Computed values

At the DFT (r2SCAN) level, monoclinic Y₂ZrSiO₇ (Cm) shows a volume of 15 Å³/atom.
At the PBE+rVV10L level, tetragonal ZnGeAs₂ (P-4m2) shows a volume of 23 Å³/atom. When ZnGeAs2 (I-42d) is measured, the volume is 22.40 Å³/atom (diffraction).
According to SevenNet-l3i5 (machine-learned potential), IrPdNi2Si4 (Pm) has a volume of 14 Å³/atom.
According to WC, tetragonal LaZn₂InAs (P4/nmm) has a volume of 21 Å³/atom.
According to SevenNet-0 (machine-learned potential), tetragonal ScGaN₂ (P-4m2) has a volume of 13 Å³/atom.
At the DFT-PBEsol level, rhombohedral CaMgOS (R3m) (under 2.5 GPa pressure) shows a volume of 15 Å³/atom.
At the PET-OMat-S (machine-learned potential) level, orthorhombic WPbSi₂O₈ (Imm2) (under 5 GPa pressure) shows a volume of 10 Å³/atom.
At the SevenNet-0 (machine-learned potential) level, tetragonal ZrTiO₄ (P-4m2) (under 4 GPa pressure) shows a volume of 11 Å³/atom.
At the PET-OMAD-S (machine-learned potential) level, β-V₂N (+0.5% uniaxial deformation along [11-20]) shows a volume of 10 Å³/atom.
According to BLYP, rhombohedral Al₂NP (R3m) (-0.8% uniaxial deformation along [1-100]) has a volume of 16 Å³/atom.
At the PET-OMat-S (machine-learned potential) level, C14 CaMg₂ shows a volume of 28 Å³/atom. Measurements on it find a volume of 28.62 Å³/atom (diffraction).
According to DFT-PBEsol, orthorhombic MnCoNi₂ (Pmmm) (+1% uniaxial deformation along [100]) has a volume of 11 Å³/atom.
At the PET-OMAD-S (machine-learned potential) level, orthorhombic Ba₃ZrTi₂O₉ (Cmmm) shows a volume of 13 Å³/atom.
At the DFT-PBEsol level, Cu ((001) in-plane biaxial strain of -0.8%) shows a volume of 11 Å³/atom. In experiments on unstrained Cu (Fm-3m), the volume is 11.81 Å³/atom (diffraction).
At the DFT (LDA) level, rhombohedral Li₂FeNi₃O₈ (R-3m) ((0001) in-plane biaxial strain of +0.75%) shows a volume of 9 Å³/atom.
At the DFT-PBEsol level, InN shows a volume of 16 Å³/atom. As measured, it has a volume of 15.39 Å³/atom (diffraction).
At the GFN1-xTB (tight binding) level, orthorhombic W₃MoS₈ (Imm2) ((010) in-plane biaxial strain of -2%) shows a volume of 17 Å³/atom.
According to DFT-PBEsol, monoclinic ZrTaNb₄N₆ (C2/m) has a volume of 11 Å³/atom.
According to DFT-PBE, monoclinic TaNbO₅ (Pm) has a volume of 14 Å³/atom.
At the r²SCAN+D4 level, Zn2NI (P3m1) shows a volume of 20 Å³/atom.
According to revPBE+D3, trigonal Se (P3221) (-1.5% uniaxial strain along [11-20]) has a volume of 27 Å³/atom. When unstrained Se (P3121) is measured, the volume is 26.10 Å³/atom (diffraction).
According to PW91, cubic In₃GaSb₄ (P-43m) has a volume of 35 Å³/atom.
According to DFT-PBEsol, tetragonal CdHgSe₂ (P-4m2) has a volume of 29 Å³/atom.
At the PET-OMat-S (machine-learned potential) level, TiSn3O8 (C2/m) shows a volume of 12 Å³/atom.
According to DFT-PBEsol, orthorhombic FeCoPdNi (Pmmm) ((100) in-plane biaxial strain of +3%) has a volume of 12 Å³/atom.
At the DFT-PBEsol level, tetragonal Hf₂ZrTiO₈ (P-42m) (-0.75% uniaxial deformation along [100]) shows a volume of 11 Å³/atom.
At the PET-OMat-S (machine-learned potential) level, hexagonal MgCo₆Ge₃Si₃ (P-6m2) ((0001) in-plane biaxial strain of +1.2%) shows a volume of 13 Å³/atom.
According to PBE+U, orthorhombic LuEuGa₂ (Pbcm) has a volume of 24 Å³/atom.
According to PW91, InGaSb2 (P4/mmm) has a volume of 26 Å³/atom.
At the rev-vdW-DF2 level, rhombohedral MgReAs₂ (R3m) shows a volume of 24 Å³/atom.
According to SevenNet-0 (machine-learned potential), tetragonal Th₂Al (I4/mcm) has a volume of 28 Å³/atom.
According to DFT-PBE, tetragonal CrMoO₆ (P4/mmm) has a volume of 13 Å³/atom.